Simulation summary

Formula, Symmetry, Theory, V/N [Å³/atom], expt.
VNaRb2OF5, I4mm, r2SCAN+U, 14.9, -
In3Te2, R-3m, r2SCAN+rVV10, 30.1, -
SmSbS, P4/nmm, r²SCAN, 24.8, -
Sn2CuBa, Cmcm, PBEsol, 26.3, -
GaZn2PN4, I-4, r²SCAN, 10.6, -
Bi2O3, Pccn, HSE06, 19.2, "volume 17.62 Å³/atom (293 K, diffraction)"
Lu2Ba2O5, Ima2, r²SCAN, 17.8, -
Hf8N5, P-4m2, r²SCAN, 14.2, -
YCrO3, Pnma, r²SCAN, 10.9, -
V5Ge3, P6_3/mcm, r2SCAN+rVV10, 14.2, volume 14.23 Å³/atom (diffraction)
NbTaO5, Pnma, HSE06, 17.7, -
Al2InAs3, Cc, r2SCAN+rVV10, 24.3, -
Sn2Ca5As6, Pbam, r2SCAN+rVV10, 25.4, -
antiperovskite Ca3SbN, -, r2SCAN+rVV10, 22.5, volume 22.87 Å³/atom (diffraction)
MnCN2, R-3m, r²SCAN, 11.4, -
Ti3Y2O9, Pna2_1, r2SCAN+rVV10, 11.6, -
Sr2In2SnS7, P21/m, r2SCAN+rVV10, 23.2, -
Cs2AgZn2, R-3m, r2SCAN+rVV10, 40.4, -
CaRhP, Pnma, r2SCAN+rVV10, 17.2, -
Ti6ON2, Pnnm, r²SCAN, 12.2, -
Nb2CaN3, P6_3/mcm, r²SCAN, 11.4, -
Mn2MgSi2, I4/mmm, r²SCAN, 15.0, -
Ir5Mn3, Cmmm, r²SCAN, 13.8, -
Ba4Ce2In2O11, Pm, r2SCANh, 16.9, -